PBE0@PBE run on GeI2 (space group R-3m), sheet, 3 layers finished: calculated electronic band gap = 3.35 eV [experiment: bulk GeI2 (P-3m1): band gap = 2.59 eV (optical measurement)]
DFT-LDA run on NaCl-type silver chloride, (001) surface plane, t_film = 21.8 Å (remark: doubtful: it includes the strain energy of another functional's geometry) finished: specific surface energy = 0.34 J/m2